DFT results

formula	symmetry	theory	volume per atom [Å3/atom]	measured
orthorhombic sulfur(IV) oxide	No. 26	PET-MAD-S 1.6+D3(BJ) (machine-learned potential)	14	SO2 (Aea2): volume = 18.45 Å³/atom (143 K, diffraction)
δ-tungsten mononitride	-	DFT-r2SCAN	10	volume = 10.23 Å³/atom (diffraction)